Compound, Space group, System, experiment, Functional, Theoretical VBM–CBM gap [eV]
PbSnO3, R-3, -, "PbSnO3 (Fd-3m): band gap = 2.8 eV (powder, UV-vis diffuse reflectance)", HSEsol+SOC, 4.15
La2NiSi3, Pmm2, -, -, DFT-HSE06, 0.00
BaCaC4N4S4, C2, -, -, vdW-DF-cx, 3.57
Au3Sn6BiSb2, C2/m, -0.75% uniaxial deformation along [001], -, r2SCAN+SOC, 0.00
CsCdAs, P4/nmm, -, -, TPSSh, 0.82
BaCaZnAu2, I-4m2, -, -, DFT-r2SCAN, 0.00
Zr3Au2In, P4/mmm, -, -, DFT-HSE06, 0.00
Na6S2Se, I4/mmm, -, -, DFT-HSE06, 3.28